At the MACE-MPA-0 (machine-learned potential) level, Cu3MgO4 [P3m1] (remark: without LO-TO splitting) shows an ω_max(Γ) of 536 1/cm.

According to optB88-vdW, NbSSe [P-3m1] has a V/N of 21.6 A^3/atom.

At the CHGNet 0.3.0 (machine-learned potential) level, Cr3NiO6 [R3] (remark: not the ground state) shows a lowest zone-center optical phonon frequency (negative if imaginary) of 143.3 1/cm.

According to MACE-MPA-0 (machine-learned potential), CeSbSn2Ti2 [P4mm] has a lowest zone-center optical phonon frequency (negative if imaginary) of 34.16 1/cm.

According to DFT-PBEsol, CSi5Sn2 [Cmm2] has a formation energy of 0.34 eV atom⁻¹.

According to DFT-r2SCAN, ordered In0.5Ga0.5As [Pmmn] has an average DOS within approximately ±0.2 eV of the Fermi level of 0.511 states/eV per atom.

According to PET-OMat-S (machine-learned potential), AlGaNP [Pmc21] has a lowest zone-center optical phonon frequency (negative if imaginary) of 106.8 1/cm.

According to PET-OMat-S (machine-learned potential), Pt2GeSi [P21/m] (+1% biaxial strain in the (010) plane) has a V/N of 16.2 A^3/atom.

According to DFT-r2SCAN, Bi2GeSb2Te7 [P3m1] has a calculated direct band gap of 0.426 eV.

At the DFT (LDA) level, Ge2IrMo [P21] shows a V/N of 14.7 A^3/atom.

At the PET-OMAD-S (machine-learned potential) level, C6Si5Ta [R3] shows a polycrystalline shear modulus in the Voigt-Reuss-Hill approximation of 127.0 GPa, a Hill-averaged Young's modulus of 315.1 GPa, an elastic stiffness coefficient c11 of 391.3 GPa, an elastic stiffness coefficient c12 of 130.1 GPa, an elastic stiffness coefficient c13 of 105.1 GPa and an elastic stiffness coefficient c33 of 360.9 GPa.

According to SevenNet-l3i5 (machine-learned potential), AlO3Sc [R3c] has a V/N of 10.0 A^3/atom. In experiments on AlO3Sc (Pnma), the volume is 9.30 Å³/atom (diffraction).

At the rigid-ion Morse (force field) level, ZrGe2SiO8 [Imm2] shows an energy per atom referenced to the Cmm2 atomic arrangement of 2.997 meV per atom.

According to DFT-PBE, AsNi6P3Sc [P-6m2] (+1.2% [0001] uniaxial strain) has an average strain perpendicular to the loading direction of -0.371 %.

According to DFT-PBEsol, wurtzite GaP (-2.4% [0001] uniaxial strain) has an average strain perpendicular to the loading direction of 0.426 %.

According to MACE-MPA-0 (machine-learned potential), C3Pb2Ti [P3m1] has a formation energy of 1.12 eV atom⁻¹.

According to DFT-PBE, CFe3Mo3 [Fd-3m] has a V/N of 12.0 A^3/atom.

According to DFT-r2SCAN, TaNbW2 [F-43m] (at 6 GPa) has an average DOS within approximately ±0.2 eV of the Fermi level of 0.663 states/eV per atom and a mean Fermi velocity ⟨v_F⟩ of 7.118 10⁵ m/s.

At the SCAN level, HfPtSi2 [Pmmm] (remark: doubtful: it includes the strain energy of another functional's geometry) shows a formation energy of -0.61 eV atom⁻¹.

According to PBE+D3(BJ), zinc-blende AsGa [F-43m] (+3% (001) biaxial strain, out-of-plane dimension fixed) (remark: without LO-TO splitting) has an ω_max(Γ) of 260 1/cm. As measured, unstrained AsGa (F-43m) has a highest zone-centre phonon of 267.5 cm⁻¹ (zone-centre TO phonon).

According to DFT-PBEsol, Co3Ge2S2 [R-3m] has a V/N of 13.2 A^3/atom.

According to optB88-vdW, Zn2Sn2C3 [R3m] has a formation energy of 0.95 eV atom⁻¹.

At the EAM (force field) level, AlMo6Pt [P-4m2] shows an elastic stiffness coefficient c44 of 87.75 GPa.

According to DFT-PBE, TaNi3 [Pmmn] (-3.6% uniaxial strain along [010]) has a longest Ni bond length in the first coordination shell of 2.712 Å and an average strain perpendicular to the loading direction of 0.993 %.

According to PBE+D3(BJ), ordered GaTe0.5Se0.5 [P-6m2] ((0001) plane strained biaxially by +2.4%) has a V/N of 28.0 A^3/atom.

According to EAM (force field), AgCu2Al3 [Fmm2] (+1.6% biaxial strain in the (001) plane) has a total energy per atom referenced to zero strain of 2.140 meV per atom and a mean biaxial stress (tension positive) of 1.306 GPa.

At the DFT-PBE level, Mg2O6SiZr [R3] (remark: without LO-TO splitting) shows an ω_max(Γ) of 691 1/cm.

At the revTPSS level, NaLiS2 [P63/mmc] (-3% biaxial strain in the (0001) plane) shows a V/N of 18.7 A^3/atom.

According to MS2, LiGaC [P63/mmc] has a bulk modulus B of 80 GPa.

At the BLYP+D3 level, Mg2PbSeTe2 [Imm2] (-1% [010] uniaxial strain) shows a total energy per atom referenced to zero strain of 0.136 meV per atom and a uniaxial stress σ (positive in tension) of -0.116 GPa.

At the DFT-PBEsol level, MgS2SeZn2 [P3m1] shows an average electron effective mass of 0.16 m_e.

According to DFT-PBEsol, ordered Si2.5Ge0.5C2 [R3m] (at 12 GPa) (remark: doubtful: the cell's symmetry or starting geometry may have kept it from a lower structure) has an average DOS within approximately ±0.2 eV of the Fermi level of 0.178 states/eV per atom.